With DFT-HSE06, we obtain for Zn3SnSeTe3 [#160] a computed band gap of 0.00 eV.

With DFT-PBEsol, we obtain for Cu2Au2In3Sn [#25] a computed band gap of 0.00 eV.

With LDA+U, we obtain for CoGaB2O6 [#148] (moments aligned ferromagnetically) a computed band gap of 0.00 eV.

Calculations on HfCuSi2 [P4/nmm] with DFT-PBEsol yield a computed band gap of 0.00 eV.

With DD-RSH-CAM, we obtain for SiH8 [#119] (pressurized to 1 GPa) a computed band gap of 10.77 eV.

With DFT-PBEsol, we obtain for Zr4Ti4CuAg3 [#107] a computed band gap of 0.00 eV.

With r2SCAN+rVV10, we obtain for CoNi3GeSi3 [#146] (biaxially strained by +3% in the (0001) plane) a computed band gap of 0.00 eV.

With DFT-r2SCAN, we obtain for Ge2Bi2Te5 [Cm] (+1.6% biaxial strain in the (100) plane, other dimensions held) a computed band gap of 0.27 eV.

Calculations on ordered TiS1.25Se0.5Te0.25 [#156] (in the unit cell of Mo4S5Se2Te) with TASK yield a computed band gap of 0.00 eV.

Calculations on Nb7Mo [#123] with vdW-DF-C09 yield a computed band gap of 0.00 eV.

Calculations on AtIBr2 [#36] with HSE06+D3 (remark: doubtful: it relaxed to a cell whose proportions differ from the given one's by over 8%) yield a computed band gap of 2.57 eV.

With DFT (LDA), we obtain for As2SO2 [#5] (biaxially strained by +3% in the (001) plane) a computed band gap of 2.39 eV.

With SCAN0, we obtain for LiLuNiSn [#216] a computed band gap of 1.32 eV.

With PBE0, we obtain for NaGaTe2 [#115] (biaxially strained by -0.5% in the (001) plane) a computed band gap of 1.79 eV.

Calculations on ordered CrSCl0.5I0.5 [#25] with r2SCAN+rVV10 yield a computed band gap of 0.72 eV.

With DD-r2SCANH, we obtain for TiSiO4 [#88] (under uniaxial strain of +4.5% in the [110] direction) a computed band gap of 4.09 eV.

Calculations on BaRuPF [#129] (under uniaxial strain of +2% in the [100] direction) with PBEsol+DMFT yield a computed band gap of 0.00 eV.

With HSE12, we obtain for MgAu5 [#189] a computed band gap of 0.00 eV.

Calculations on In4P2BiSb [#25] (under uniaxial strain of -1.5% in the [100] direction) with DFT-PBEsol yield a computed band gap of 0.00 eV.

Calculations on CeNi3B2 [#191] with SOGGA yield a computed band gap of 0.00 eV.

With HSE06+D3, we obtain for Sb2STe2 [#10] (under uniaxial strain of +1% in the [010] direction) a computed band gap of 0.45 eV.

With HSE03, we obtain for pyrite-type PdSe2 a computed band gap of 0.00 eV. Experimentally, PdSe2 (layered pentagonal, Pbca) has a band gap of 0.5 eV (optical transmission and reflection).

Calculations on Rb2LaBiS4 [#10] (pressurized to 1 GPa) with DFT-HSE06 yield a computed band gap of 2.70 eV.

With HSE06+D3, we obtain for tetragonal CHN [#107] (pressurized to 1 GPa) a computed band gap of 8.14 eV.

With DFT-PBEsol, we obtain for IrGa [#194] a computed band gap of 0.00 eV.

With HSE06+D3, we obtain for CO2 [Pnma] (at 1 GPa) a computed band gap of 8.46 eV.

Calculations on Cu2CrGaO4 [P-3m1] (spins up-up-down) with BLYP yield a computed band gap of 1.01 eV. When CuGa0.5Cr0.5O2 (alloy, rhombohedral delafossite, R-3m) is measured, the band gap is 2.79 eV (film, 300 K, UV-Vis transmittance).

Calculations on LiAg2NbSe4 [#111] with DFT-HSE06 yield a computed band gap of 2.05 eV.

With optB88-vdW, we obtain for C23H12F3NO6Te4 [#2] a computed band gap of 0.77 eV.

With SCAN, we obtain for WB2 [#166] a computed band gap of 0.00 eV. Measurements on WB2 (P63/mmc) find a band gap of 0 eV (metallic, no gap).

With BLYP, we obtain for Ca2LuPd7P3 [#119] a computed band gap of 0.00 eV.

Calculations on RuGa2 [Fddd] (+1% biaxial strain in the (001) plane) with QSGW yield a computed band gap of 0.63 eV. Experimentally, unstrained RuGa2 (Fddd) has an optical gap of 0.85 eV (298 K).